## Cs₂YLuS₄ (cesium yttrium lutetium sulfide) [P3̄m1, no. 164], at the lattice parameters of Cs₂LaLuS₄
r²SCAN+D3(BJ)-ATM results
calculated E_g: 2.66 eV

## Cd₃Hg₂SeTe₄ [I4̄m2, no. 119]
hybrid DFT (HSE06) results
calculated E_g: 0.73 eV

## CdZnSSe [R3m, no. 160], at the lattice parameters of HgZnSSe
DFT (LDA) results
calculated E_g: 0.83 eV
expt.: Cd0.5Zn0.5S0.5Se0.5 (wurtzite, P63mc): band gap = 2.43 eV (film, 300 K, optical transmission)

## CsInBr₂ (cesium indium bromide) [C2/c, no. 15]
hybrid DFT (HSE06) results
calculated E_g: 3.01 eV